[r²SCAN] YFeSn2 (space group P-1): mean Bader charge (Y) = 1.64 e, mean Bader charge (Fe) = -0.34 e, mean Bader charge (Sn) = -0.65 e
[r²SCAN] BaAgZnSn2 (space group I-4m2): interband ε2 (3 eV) = 14, interband ε2 (5 eV) = 5.9
[r²SCAN+rVV10] LaNpBr6 (space group P-6): electron density of states mass = 34 m_e, effective density of conduction states at 300 K = 4.9e+21 per cm³, distance to the next conduction band of its spin = 0.00 eV, hole density of states mass = 24 m_e, effective density of valence states at 300 K = 3e+21 per cm³, distance to the next valence band of its spin = 0.00 eV
[r²SCAN] Sc6CoZn5 (space group Cmmm): field gradient Vzz (Co) = -0.33 ×10²¹ V/m², field gradient's asymmetry (Co) = 0.96, quadrupole coupling size (Co) = 3.36 MHz, highest NQR line (Co) = 0.649 MHz
[r²SCAN] Ag3IrF6 (space group P2_1/c): distance to the next valence band = 0.00 eV
[r²SCAN] RhSiTe (space group P2_1/c): calculated least direct gap = 0.91 eV, calculated band gap with spin-orbit coupling = 0.64 eV
[r²SCAN] Mn3Cr3Se8 (space group R-3m): energy of formation = -0.9 eV per atom
[r²SCAN + SOC] CaLa2Te4 (space group I-42d): valence spin splitting = 0.00 meV, conduction spin splitting = 0.00 meV, conduction spin splitting coefficient α = 0.07 eV Å
[r²SCAN+rVV10] La4ScTe5 (space group I4/mmm): unscreened plasma energy of free electrons = 3.81 eV, least unscreened plasma energy over polarisations = 3.09 eV, lowest plasmon = 13.96 eV, sunlight absorbed by an opaque piece = 55 %, daylight through a 10 nm film = 71 %, width of hyperbolic range = 0.00 eV
[r²SCAN] B2 LaMg (space group Pm-3m): volume = 32 Å³ per atom [observed: volume 31.29 Å³/atom (diffraction)]
[r²SCAN] Ca5In3 (space group I4/mcm): magnetisation = 0.003 T, spin polarisation at Fermi level = -7 %
[r²SCAN] GaV4Te4Se4 (space group F-43m): field gradient Vzz (Ga) = 0.00 ×10²¹ V/m², field gradient Vzz (V) = -0.38 ×10²¹ V/m², field gradient's asymmetry (V) = 0.00, quadrupole coupling size (V) = 0.479 MHz, highest NQR line (V) = 0.103 MHz, field gradient Vzz (Te) = 18.1 ×10²¹ V/m²
[r²SCAN] ordered Ba0.75Ca0.25Au (space group P4/mmm): volume = 30 Å³ per atom
[r²SCAN] LaScPt2Zn2 (space group P-3m1): volume = 20 Å³ per atom
[r²SCAN] Li3Ce3MnSe8 (space group R-3m): plasma frequency = 0.60 eV, rms Fermi velocity = 0.49 ×10⁵ m/s, resistivity times mean free path = 101 ×10⁻¹⁶ Ω m², lowest plasma frequency = 0.54 eV, highest plasma frequency = 0.71 eV, resistivity times mean free path along best axis = 79.8 ×10⁻¹⁶ Ω m²
[r²SCAN] Sr6AgZn5 (space group Cmmm): colour CIELAB (L*) = 79, colour CIELAB (a*) = -1, colour CIELAB (b*) = 2, colour CIELAB (C*) = 2
[r²SCAN+U] BaZnWF7 (space group P2_1/c): sizes of spin moments (with spin-orbit coupling, W) = 1.45 μB
[r²SCAN] SrAu3Si (space group P4/nmm): volume = 21 Å³ per atom
[r²SCAN] TiCoPtIn (space group F-43m): net moment = 0.5 μB per atom
[r²SCAN] LaNi3Au2 (space group P6/mmm): field gradient Vzz (La) = 13.5 ×10²¹ V/m², field gradient's asymmetry (La) = 0.00, quadrupole coupling size (La) = 67.1 MHz, highest NQR line (La) = 14.4 MHz, field gradient Vzz (Ni) = 2.58 ×10²¹ V/m², field gradient's asymmetry (Ni) = 0.58
[r²SCAN+rVV10] CsSrSmCl6 (space group P-31c): electron density of states mass = 16 m_e, effective density of conduction states at 300 K = 1.6e+21 per cm³, distance to the next conduction band = 0.00 eV, hole mass = 11 m_e, hole density of states mass = 15 m_e, effective density of valence states at 300 K = 1.4e+21 per cm³
[r²SCAN] SrCaMnS3 (space group Pnma): distance to the next valence band of its spin = 0.00 eV
[HSE] CdGa2Br2Cl2 (space group C2/m): calculated band gap = 3.3 eV
[r²SCAN+rVV10] La6As3Se2S (space group C2/m): states at the Fermi level per eV per atom of its element (La 5d) = 0.58, states at the Fermi level per eV per atom of its element (La 4f) = 0.11, states at the Fermi level per eV per atom of its element (As 4s) = 0.001, states at the Fermi level per eV per atom of its element (As 4p) = 0.072, states at the Fermi level per eV per atom of its element (Se 4p) = 0.059, states at the Fermi level per eV per atom of its element (S 3p) = 0.051